DFT results

- Tl3PS4 (space group Pnma): DFT-PBE lattice constant b 11.139 Å [observed: a = 8.733, b = 10.849, c = 8.959 Å (diffraction, on the paper's own axes)]
- KBaB5O9 (space group P21/c): DFT-PBE lattice constant b 14.710 Å, lattice constant c 8.661 Å, cell angle β 104.46 degrees
- K3Nb2AsSe11 (space group Cc): DFT-r2SCAN lattice constant b 13.173 Å, lattice constant c 10.042 Å, cell angle β 100.10 degrees
- Cs2CO3 (space group P21/c): DFT-PBEsol lattice constant b 10.293 Å, lattice constant c 8.022 Å, cell angle β 96.27 degrees
- Hg7InS6Cl5 (space group P-1): DFT-r2SCAN lattice constant b 10.659 Å, lattice constant c 13.910 Å, cell angle α 109.53 degrees, cell angle β 105.73 degrees, cell angle γ 93.06 degrees